Task: estimate the GGA-PBEsol result for AsBrHg2 in P3m1, trigonal.
Answer: lowest optical phonon at the zone centre (negative if imaginary) 17.21 cm⁻¹

Q: What does MACE-MPA-0 (machine-learned potential) give for GeORu2 in P-6m2, hexagonal?
A: The lowest optical phonon at the zone centre (negative if imaginary) is -75.22 cm⁻¹.

Q: What does PET-OMAD-S (machine-learned potential) give for Al2GaNP2 in Imm2, orthorhombic?
A: The lowest optical phonon at the zone centre (negative if imaginary) is 130.6 cm⁻¹.

Task: estimate the PET-OMat-S (machine-learned potential) result for CoCs2I6Mn in P-3m1, trigonal.
Answer: lowest optical phonon at the zone centre (negative if imaginary) 18.97 cm⁻¹

Q: What does GGA-PBE give for t-hafnium dioxide (2.5 GPa)?
A: The lowest optical phonon at the zone centre (negative if imaginary) is 66.33 cm⁻¹ and the mean electronic relative permittivity is 5.037.
In the lab, HfO2 (phase not stated) at ambient pressure shows an electronic permittivity of 4 (from refractive index squared).

Task: estimate the GGA-PBEsol result for CaB6 in Pm-3m.
Answer: lowest optical phonon at the zone centre (negative if imaginary) 122.8 cm⁻¹

Task: estimate the MACE-MPA-0 (machine-learned potential) result for Ga2O6SrZr in R32, rhombohedral.
Answer: lowest optical phonon at the zone centre (negative if imaginary) -251.8 cm⁻¹

Task: estimate the MACE-MPA-0 (machine-learned potential) result for Ga4PSb2As in Pm.
Answer: lowest optical phonon at the zone centre (negative if imaginary) 51.64 cm⁻¹

Task: estimate the GGA-PBEsol result for hexagonal tantalum diboride ((0001)-plane biaxial strain: -0.75%).
Answer: lowest optical phonon at the zone centre (negative if imaginary) 418.4 cm⁻¹

Q: What does MACE-MPA-0 (machine-learned potential) give for Cu3In in Pm-3m, cubic (lattice fixed to that of Ag3In)?
A: The lowest optical phonon at the zone centre (negative if imaginary) is -53.52 cm⁻¹.

Q: What does PET-MAD-S 1.6 (machine-learned potential) give for a sheet of PtSe2 (+3% biaxial strain in its plane)?
A: The lowest optical phonon at the zone centre (negative if imaginary) is 159.8 cm⁻¹.

Task: estimate the r²SCAN result for AlInSb2 in P3m1, trigonal (+1.5% [11-20] uniaxial strain, lateral dimensions fixed).
Answer: lowest optical phonon at the zone centre (negative if imaginary) 40.39 cm⁻¹

Q: What does PET-OMat-S (machine-learned potential) give for GeHfN4Sn2 in Cm, monoclinic?
A: The lowest optical phonon at the zone centre (negative if imaginary) is 68.75 cm⁻¹.

Q: What does LDA give for Ruddlesden–Popper Li2O7SrTa2 in I4/mmm, tetragonal?
A: The lowest optical phonon at the zone centre (negative if imaginary) is 71.40 cm⁻¹.

Task: estimate the r²SCAN result for AlGaN2 in P4/mmm, tetragonal (+0.5% [110] uniaxial strain).
Answer: lowest optical phonon at the zone centre (negative if imaginary) 227.3 cm⁻¹ and mean electronic relative permittivity 5.915
In the lab, Al0.5Ga0.5N (alloy, P63mc) shows an electronic permittivity of 4.4 (film, in the basal plane, infrared ellipsometry).

Task: estimate the GGA-PBE result for lanthanum aluminum oxide (LaAlO3) in I4/mcm, tetragonal (-3% [001] uniaxial strain).
Answer: lowest optical phonon at the zone centre (negative if imaginary) -86.53 cm⁻¹

Task: estimate the GGA-PBEsol result for GeSi in Pmma, orthorhombic ((010)-plane biaxial strain: +1%).
Answer: lowest optical phonon at the zone centre (negative if imaginary) 95.71 cm⁻¹

Task: estimate the GGA-PBEsol result for BiO2ScSe in I4mm, tetragonal.
Answer: lowest optical phonon at the zone centre (negative if imaginary) 53.57 cm⁻¹

Q: What does GGA-PBE give for FeRu in P4/mmm, tetragonal (remark: doubtful)?
A: The lowest optical phonon at the zone centre (negative if imaginary) is 154.2 cm⁻¹.

Task: estimate the GGA-PBEsol result for CuAu-ordered AsGa2P ((001)-plane biaxial strain: -3%).
Answer: lowest optical phonon at the zone centre (negative if imaginary) 77.41 cm⁻¹

Q: What does PET-OMat-S (machine-learned potential) give for Nb2ZrTi2N5 in Cm?
A: The lowest optical phonon at the zone centre (negative if imaginary) is 74.01 cm⁻¹.

Q: What does SevenNet-0 (machine-learned potential) give for Se8TiZr3 in Amm2, orthorhombic?
A: The lowest optical phonon at the zone centre (negative if imaginary) is 28.90 cm⁻¹.

Task: estimate the LDA result for lithium metagallate (LiGaO2) in P4/mmm, tetragonal (-0.8% [001] uniaxial strain).
Answer: lowest optical phonon at the zone centre (negative if imaginary) 128.9 cm⁻¹

Task: estimate the GGA-PBE result for NiW3 in Fm-3m, cubic.
Answer: lowest optical phonon at the zone centre (negative if imaginary) 102.6 cm⁻¹